Calculated properties

DFT (r2SCAN) predicts that MgAg$_2$SiS$_4$ (space group I$\bar{4}$2m, no. 121) has an E$_{form}$ of -0.76 eV/atom.
r²SCAN+U+rVV10 predicts that NiBiY$_2$O$_6$ (space group P1, no. 1) has an E$_{form}$ of -2.55 eV/atom.
r²SCAN+rVV10 predicts that WNi3P4 (space group P-6m2) has an E$_{form}$ of -0.47 eV/atom.
r²SCAN+rVV10 gives TiSn3O5 (space group I4/mmm) an E$_{form}$ of -1.84 eV/atom.
DFT (r2SCAN) predicts that Ba$_2$PF (space group P2$_1$/c, no. 14) has an E$_{form}$ of -2.34 eV/atom.
r²SCAN+rVV10 gives Zn$_2$OS (space group R3m, no. 160) an E$_{form}$ of -1.16 eV/atom.
r²SCAN+rVV10 gives ScNiSe (space group P4/nmm, no. 129) an E$_{form}$ of -1.05 eV/atom.
r²SCAN+U predicts that Fe2Si2O7 (space group Aea2) has an E$_{form}$ of -2.38 eV/atom.
DFT (r2SCAN) predicts that AlGa$_3$O$_6$ (space group C2, no. 5) has an E$_{form}$ of -2.37 eV/atom.
r²SCAN+rVV10 predicts that CuTe (space group C2/m, no. 12) (no spin) has an E$_{form}$ of -0.07 eV/atom. In experiments on CuTe (Pmmn), the formation enthalpy is -0.1202 eV/atom (powder, 298 K, high-speed emf).
DFT (r2SCAN) predicts that W$_2$TaN$_5$ (space group Pc, no. 7) has an E$_{form}$ of -0.67 eV/atom.
DFT (r2SCAN) gives RhBa$_3$Se$_5$ (space group C2/m, no. 12) an E$_{form}$ of -1.69 eV/atom.
r²SCAN+rVV10 gives Ag$_2$S$_3$O$_6$ (space group C2/c, no. 15) an E$_{form}$ of -0.88 eV/atom.
r²SCAN+rVV10 predicts that AlScP$_2$ (space group P4/nmm, no. 129) has an E$_{form}$ of -0.91 eV/atom.
r²SCAN+rVV10 gives RuMn$_3$TiP$_4$ (space group C2/m, no. 12) an E$_{form}$ of -0.74 eV/atom.
DFT (r2SCAN) gives wadeite-type K2TiSi3O9 an E$_{form}$ of -2.97 eV/atom. Measurements on K2TiSi3O9 (P63/m) find a formation enthalpy of -3.0368 eV/atom (wadeite, 298 K, drop-solution calorimetry).